zincblende BP in F$\bar{4}$3m, cubic, uniaxially strained by +2.4% along [111] by GW (G0W0@PBEsol) => calculated minimum direct band gap 3.880 eV [measured: BP (F-43m): smallest direct gap = 4.25 eV (film, photo- and electroreflectance)]